| compound | symmetry | case | theory | remark | result | measured |
|---|---|---|---|---|---|---|
| B<sub>2</sub>NP(100) slab | #31 | 4.3 Å thick film | HSE06 | - | calculated smallest direct gap 1.732 eV | - |
| BSe | #160 | - | HSE06+D3 | - | calculated smallest direct gap 4.059 eV; hole mass (harmonic mean over directions) 0.655 m_e | - |
| Li2O | Pnma | (001) surface, 14.6 Å film | HSE12s | - | calculated smallest direct gap 4.060 eV | - |
| MnO<sub>4</sub>Rb(001) slab | #62 | 7.6 Å thick film | HSE06 | - | calculated smallest direct gap 3.709 eV | - |
| In<sub>2</sub>SSe | #186 | two-dimensional structure, 2L | HISS | - | calculated smallest direct gap 2.424 eV | - |
| CdMg<sub>2</sub>Te<sub>5</sub>Zn<sub>2</sub>(100) slab | #119 | 4.4 Å thick film | PBEsol | - | calculated smallest direct gap 2.167 eV | - |
| Zn5Se2Te3 | Imm2 | (100) surface, 6.3 Å film | HSE06 | - | calculated smallest direct gap 2.710 eV | - |
| Pb2Cd2SnSe5 | R-3m | - | mBEEF | - | calculated smallest direct gap 0.839 eV | - |
| Ca<sub>2</sub>MgO<sub>3</sub>(001) slab | #71 | 9.8 Å thick film | r2SCAN | - | calculated smallest direct gap 2.460 eV | - |
| CN<sub>2</sub>Na<sub>2</sub>(010) slab | #12 | 19.8 Å thick film | HSE06 | - | calculated smallest direct gap 3.972 eV | - |
| BaNb2O6 | Pbam | - | HSEsol | - | calculated smallest direct gap 4.677 eV | BaNb2O6 (C2221): band gap 3.77 eV (powder, diffuse reflectance) |
| Ge<sub>2</sub>STe | #11 | - | PBEsol | doubtful: the gap is so narrow that the bands may be crossed or inverted | calculated smallest direct gap 0.536 eV | - |